Calculated properties

PBE+U predicts that Gd2Ir2O5S2 (I4/mmm, No. 139) has a lattice constant a of 4.028 Å and a lattice constant c of 22.00 Å.
DFT (PBEsol) gives AlAs4Ga2In (P-4m2, No. 115) (-0.75% uniaxial deformation along [110]) an energy relative to the unstrained cell of 0.296 meV/atom and a uniaxial stress, positive in tension of -0.495 GPa.
DFT (PBE) predicts that Nb4CN2 (I4/mmm) (+1.5% biaxial strain in the (001) plane) has a volume of 12.5 Å³/atom.
DFT (r2SCAN) gives MoRu (P-6m2, No. 187) a calculated band gap of 0.00 eV. When Mo0.5Ru0.5 (alloy) is measured, the band gap is 0 eV (a metal, no gap).
HSE06@PBE gives MgGa2GeN4 (Pmm2) (+2% biaxial strain in the (001) plane) a calculated smallest direct gap of 2.351 eV.
DFT (PBE) gives Au2BiSbS4 (Cc) (+1.5% uniaxial strain along [001], other dimensions held) a hole mass (harmonic mean over directions) of 0.644 m_e, an energy relative to the unstrained cell of 0.289 meV/atom and a uniaxial stress, positive in tension of 0.186 GPa.
PBE+U predicts that Co2K4NiO6 (C2/m, No. 12) has a lattice constant a of 9.072 Å, a lattice constant b of 6.199 Å, a lattice constant c of 7.994 Å and a β of the conventional cell of 90.40 °.
DFT (r2SCAN) gives AgW3 (P2/m, No. 10) (remark: doubtful: it includes the strain energy of another functional's geometry) a formation energy of 0.52 eV/atom.
DFT (PBEsol) predicts that O3SrTi (P4mm, No. 99) has a volume of 11.8 Å³/atom. Experimentally, O3SrTi (Pm-3m) has a volume of 11.91 Å³/atom (diffraction).
DFT (PBE) gives Ga5AlP3Sb3 (R3) (on the lattice of Ga5AlAs3Sb3) a density of states within about 0.4 eV of the Fermi level of 0.074 states/eV per atom.
vdW-DF-cx gives Pb2ZrTiO6 (P4mm) a volume of 13.6 Å³/atom.
GW (G0W0 from PBE) predicts that zinc-blende GaN (F-43m, No. 216) (at 6 GPa) has a calculated smallest direct gap of 2.984 eV. In the lab, GaN (cubic, F-43m) at ambient pressure shows a band gap of 3.23 eV (300 K).
DFT (PBE) predicts that Ta2Ru3Co3 (Pmmm) (+6.75% shear strain between [010] and [100]) has a density of states within about 0.2 eV of the Fermi level of 1.108 states/eV per atom, an energy relative to the unstrained cell of 33.12 meV/atom and a shear stress of 11.67 GPa.
vdW-DF-cx predicts that BePbSTe (R3m) (+2.4% uniaxial strain along [11-20]) has a mean Fermi velocity of 10.66 10⁵ m/s.
MACE-MPA-0 (machine-learned potential) gives InN (Fm-3m, No. 225) (fixed YN cell) a shear modulus (Hill average) of 50.36 GPa, a Young's modulus (Hill average) of 127.3 GPa, an elastic constant C11 of 116.0 GPa, an elastic constant C12 of 77.01 GPa and an elastic constant C44 of 93.06 GPa.
DFT (PBEsol) gives Ca2GeN4Ti (I-4, No. 82) ((001)-plane biaxial strain: -3%, cell clamped out of plane) (remark: doubtful) a hole mass (harmonic mean over directions) of 2.149 m_e and an energy relative to the unstrained cell of 28.62 meV/atom.